With WC, we obtain for MgCdSe<sub>2</sub> (magnesium cadmium selenide) in R-3m a calculated direct band gap of 0.755 eV.
Calculations on intermetallic Fe<sub>2</sub>Pd<sub>2</sub>Ni<sub>5</sub> in C2/m (under biaxial strain of -1.5% in the (010) plane) with GGA-PBEsol yield a magnetization M of 1.05 μ_B/atom.
Calculations on intermetallic Co<sub>4</sub>PtCu<sub>4</sub> in I4/mmm with MACE-MPA-0 (machine-learned potential) yield a V/N of 12.1 Å³ per atom.
With GGA-PBEsol, we obtain for tristrontium tungstate in C2/m (under biaxial strain of -1% in the (010) plane) a V/N of 14.6 Å³ per atom.
With GLLB-SC, we obtain for scandium pyrogermanate in C2/m (under an applied pressure of 9 GPa) a calculated electronic band gap of 7.80 eV.
With r²SCAN, we obtain for Ruddlesden–Popper Sr<sub>4</sub>Ti<sub>3</sub>O<sub>10</sub> (under an applied pressure of 6 GPa) an a of 3.867 Å, a unit cell dimension c of 27.88 Å, a mass per unit volume of 5.211 g/cc, a mean nearest-neighbor separation of 2.087 Å, a d<sub>min</sub>(Sr–first shell) of 2.434 Å and a maximum distance from Sr to its first-shell neighbors of 2.752 Å. Experiment gives Sr4Ti3O10 (Ruddlesden-Popper, I4/mmm) at ambient pressure a = 3.9, c = 28.1 Å.
Calculations on MnTcF<sub>6</sub> (manganese technetium fluoride) in Fm-3m (ferromagnetically ordered) with LDA+U yield a magnetization M of 0.25 μ_B/atom.
Calculations on Fe2Ni2OsIr7 in Cmm2 with r²SCAN yield a DOS within ~0.4 eV of E<sub>F</sub> of 0.940 states/eV per atom, a spin polarization near the Fermi level of -2.99 % and a largest atomic spin magnetic moment of 3.012 μ_B.
With GGA-PBEsol, we obtain for 3R beta-CuCNS a V/N of 16.7 Å³ per atom. In experiments on CuCNS (Pbca), the volume is 16.53 Å³/atom (diffraction).
With r²SCAN, we obtain for Ni12AlSb3 in P4/mmm (on the lattice of Ni12AlAs3) a bulk modulus K of 290 GPa.
With MS1, we obtain for LaB<sub>4</sub>C<sub>4</sub> in P-6m2 (under biaxial strain of +2.4% in the (0001) plane) a calculated electronic band gap of 0.00 eV.
Calculations on ZrTiAs<sub>2</sub>Se<sub>2</sub> in C2/c with GGA-PBEsol yield a V/N of 18.7 Å³ per atom.
With GGA-PBEsol, we obtain for V2Re7 in P-3m1 (-0.8% biaxial strain in the (0001) plane) a calculated electronic band gap of 0.00 eV.
With GGA-PBEsol, we obtain for intermetallic RuIrNi<sub>3</sub>Al<sub>5</sub> in P4mm a V/N of 12.4 Å³ per atom.
With HSE, we obtain for CuAg<sub>2</sub>NbS<sub>3</sub>Te in Cm (ordered, space group Cm, 50% unlike pairs) a mass per unit volume of 4.585 g/cc, a mean nearest-neighbor separation of 2.410 Å, an a of 14.33 Å, a cell parameter along the b axis of 8.512 Å, a unit cell dimension c of 8.264 Å and a conventional-cell β of 121.1 degrees.
With r²SCAN, we obtain for intermetallic EuCuBi in P6<sub>3</sub>/mmc a magnetization M of 2.33 μ_B/atom. Experimentally, it has a saturation moment per atom of 2.383 μB (hexagonal ZrBeSi-type, single crystal, in a saturating field, in the basal plane, 2 K, isothermal magnetisation up to 16 T).
With r²SCAN, we obtain for Co<sub>2</sub>Au<sub>5</sub>Si (cobalt gold silicide) in Pbam a formation enthalpy of 0.12 eV atom⁻¹.
With HSE, we obtain for Hf<sub>3</sub>ZrO<sub>8</sub> (hafnium zirconium oxide) in Cm a V/N of 9.8 Å³ per atom.
Calculations on bismuth tungstate in C2/m (under biaxial strain of -1% in the (100) plane) with r²SCAN yield a V/N of 13.8 Å³ per atom. In experiments on unstrained Bi2WO6 (C2/m), the volume is 14.40 Å³/atom (diffraction).
With GGA-PBEsol, we obtain for AgAlSiO<sub>4</sub> in I-4 a V/N of 13.6 Å³ per atom.
Calculations on ε-titanium monoxide with MACE-MPA-0 (machine-learned potential) yield a V/N of 10.3 Å³ per atom. Experimentally, TiO (Fm-3m) has a volume of 9.89 Å³/atom (diffraction).
With optB88-vdW, we obtain for Mg<sub>4</sub>CdHgS<sub>6</sub> (magnesium cadmium mercury sulfide) in P2/m a calculated direct band gap of 1.161 eV.
Calculations on intermetallic Hf<sub>2</sub>VAl in P4/mmm with PBEsol+SOC yield a magnetization M of 0.23 μ_B/atom.
With MEAM (force field), we obtain for MnFe2Ni in P4/mmm (-0.8% biaxial strain in the (001) plane) a V/N of 11.7 Å³ per atom.